{"compound": "ZnAu", "space_group": "P213, no. 198", "experiment": "ZnAu (Pm-3m): volume = 15.58 Å³/atom (diffraction)", "method": "vdW-DF-cx", "cell volume per atom [Å^3/atom]": 16}
{"compound": "ZrInCuSe3", "space_group": "P21/m, no. 11", "method": "SCAN+rVV10", "electron band mass [mₑ]": 0.75}
{"compound": "RbGaGeBr2Cl4", "space_group": "C2", "method": "PBEsol+D3(BJ)", "electron band mass [mₑ]": 2.61}
{"compound": "K5H4F", "space_group": "R-3m", "system": "+1.2% shear strain between [0001] and [11-20]", "method": "PBEsol", "remark": "without LO-TO splitting", "maximum zone-center phonon frequency (no LO-TO splitting) [cm-1]": 788}
{"compound": "BaSr3Mg2Sb4", "space_group": "Cm", "method": "r²SCAN", "cell volume per atom [Å^3/atom]": 36}
{"compound": "ZnCN2", "space_group": "R-3m, no. 166", "experiment": "ZnCN2 (I-42d): band gap = 4.32 eV (indirect gap)", "method": "HSE12", "theoretical energy band gap [eV]": 3.8}
{"compound": "Sc3Rh2", "space_group": "P-3m1", "system": "on the lattice of Sc3Pt2", "method": "r²SCAN", "ρλ figure of merit for c-axis transport [10⁻¹⁶ Ω m²]": 10.45}
{"compound": "InCoMn2", "space_group": "P4mm, no. 99", "method": "LDA", "remark": "doubtful: it includes the strain energy of another functional's geometry", "formation enthalpy [eV/atom]": 0.4}
{"compound": "Mo2GaC MAX phase", "space_group": "P63/mmc", "system": "-1% uniaxial strain along [1-100]", "method": "PBEsol", "cell volume per atom [Å^3/atom]": 13}
{"compound": "V2Na2MgBaO8", "space_group": "P-3, no. 147", "method": "r²SCAN", "theoretical lowest direct bandgap [eV]": 4.361}
{"compound": "In3P2Sb", "space_group": "I-4m2", "method": "r²SCAN", "a-axis length [Å]": 4.330, "cell length c [Å]": 18.33, "theoretical density [g/cm^3]": 5.104, "mean nearest-neighbour distance [Å]": 2.621}
{"compound": "Cd2Mg3Sr", "space_group": "P6/mmm, no. 191", "method": "r²SCAN", "density of states N(E) averaged over approximately EF ± 0.2 eV [states/eV per atom]": 0.489, "orientationally averaged unscreened plasma frequency [eV]": 5.149, "c-axis Drude plasma frequency [eV]": 5.341, "directionally averaged resistivity–mean free path product [10⁻¹⁶ Ω m²]": 14.55, "ρλ figure of merit for c-axis transport [10⁻¹⁶ Ω m²]": 14.82}